- monoclinic FePdSi2 (#4): MACE-MPA-0 (machine-learned potential) (remark: without LO-TO splitting) highest zone-center phonon 375 cm⁻¹
- monoclinic FeCoNi (#12): MEAM (force field) (remark: without LO-TO splitting) highest zone-center phonon 289 cm⁻¹
- BiNbS2Se2 (Pm): PET-OMat-S+D3(BJ) (machine-learned potential) (remark: without LO-TO splitting) highest zone-center phonon 387 cm⁻¹
- InGaAlP3 (P3m1): MACE-MPA-0 (machine-learned potential) (remark: without LO-TO splitting) highest zone-center phonon 425 cm⁻¹
- tetragonal In5P4As (#119): MACE-MPA-0 (machine-learned potential) (remark: without LO-TO splitting) highest zone-center phonon 317 cm⁻¹
- ZrGeO4 (Cmmm): MACE-MPA-0 (machine-learned potential) (remark: without LO-TO splitting) highest zone-center phonon 742 cm⁻¹; vs experimental value: ZrGeO4 (I41/a): highest zone-centre phonon 802 cm⁻¹ (powder, Raman spectroscopy)
- orthorhombic Nb2WVO8 (#35): PET-OMat-S (machine-learned potential) (remark: not the ground state; doubtful: it relaxed to a cell whose proportions differ from the given one's by over 8%; without LO-TO splitting) highest zone-center phonon 749 cm⁻¹
- Co2InSb (P21): PET-OMat-S (machine-learned potential) (remark: without LO-TO splitting) highest zone-center phonon 228 cm⁻¹
- ZnGePAs (R3m): SevenNet-0 (machine-learned potential) (remark: without LO-TO splitting) highest zone-center phonon 302 cm⁻¹
- rhombohedral Li6AgZn (#166): PET-OMat-S (machine-learned potential) (remark: without LO-TO splitting) highest zone-center phonon 361 cm⁻¹
- tetragonal HfTiAg (#107): PET-OMat-S (machine-learned potential) (remark: without LO-TO splitting) highest zone-center phonon 235 cm⁻¹
- Mg4CdO5 (Immm): DFT-PBE (remark: without LO-TO splitting) highest zone-center phonon 594 cm⁻¹
- orthorhombic ZrMoIr2Si2 (#26): DFT-PBEsol (remark: without LO-TO splitting) highest zone-center phonon 453 cm⁻¹
- trigonal HfSiC2 (#156): DFT-PBE (remark: without LO-TO splitting) highest zone-center phonon 808 cm⁻¹
- rhombohedral Ga2CO (#160): DFT-PBEsol (remark: without LO-TO splitting) highest zone-center phonon 667 cm⁻¹
- InGaSe2 (C2/m): PBE+D3(BJ) (remark: without LO-TO splitting) highest zone-center phonon 253 cm⁻¹
- orthorhombic AuIn2Sn2 (#42): PET-OMAD-S (machine-learned potential) (remark: doubtful; without LO-TO splitting) highest zone-center phonon 116 cm⁻¹
- Y2CSe (R-3m): MACE-MPA-0 (machine-learned potential) (remark: without LO-TO splitting) highest zone-center phonon 364 cm⁻¹
- monoclinic ScInN2 (#12): MACE-MPA-0 (machine-learned potential) (remark: without LO-TO splitting) highest zone-center phonon 525 cm⁻¹
- HfCoNiSi2 (I-4m2): SevenNet-l3i5 (machine-learned potential) (remark: without LO-TO splitting) highest zone-center phonon 491 cm⁻¹
- TaNbAs4 (Cm): DFT-PBEsol (remark: without LO-TO splitting) highest zone-center phonon 290 cm⁻¹
- orthorhombic YScInN3 (#44): r2SCAN+D3(BJ)-ATM (remark: without LO-TO splitting) highest zone-center phonon 549 cm⁻¹
- Fe3Co2Ni (Cmmm): MEAM (force field) (remark: doubtful: it relaxed to a cell whose proportions differ from the given one's by over 8%; without LO-TO splitting) highest zone-center phonon 305 cm⁻¹
- Al2CS (R3m): PET-MAD-S 1.6 (machine-learned potential) (remark: without LO-TO splitting) highest zone-center phonon 742 cm⁻¹